DFT results

When Cd<sub>2</sub>Ge<sub>2</sub>S<sub>3</sub>Te (Pmmm, No. 47) is calculated with r²SCAN, the mean atomic volume is 22 Å^3/atom. When ScPb<sub>2</sub>NbO<sub>6</sub> (Pmm2, No. 25) is calculated with GGA-PBEsol, the mean atomic volume is 14 Å^3/atom. We ran PET-OMAD-S (machine-learned potential) on β-tin Ge (I41/amd) and found that its mean atomic volume is 18 Å^3/atom. In experiments on Ge (Fd-3m), the volume is 22.64 Å³/atom (298 K, diffraction). We ran LDA on HfSnO<sub>4</sub> (P2<sub>1</sub>2<sub>1</sub>2, No. 18) (remark: doubtful: it relaxed to a cell whose proportions differ from the given one's by over 8%) and found that its mean atomic volume is 11 Å^3/atom. We ran GGA-PBEsol on HfTiN<sub>2</sub> (P4/mmm, No. 123) (ε<sub>biax</sub> = +1% in the (100) plane) and found that its mean atomic volume is 11 Å^3/atom. When MgPbO<sub>2</sub> (Amm2, No. 38) is calculated with PET-OMAD-S (machine-learned potential), the mean atomic volume is 14 Å^3/atom. When baddeleyite-type titanium dioxide (P2<sub>1</sub>/c, No. 14) (ε<sub>biax</sub> = +1% in the (100) plane) is calculated with GGA-PBEsol, the mean atomic volume is 10 Å^3/atom. Experimentally, unstrained TiO2 (P21/c) has a volume of 8.68 Å³/atom (diffraction). When CaV<sub>2</sub>O<sub>6</sub> (calcium metavanadate) (C2/m, No. 12) is calculated with GGA-PBEsol, the mean atomic volume is 15 Å^3/atom.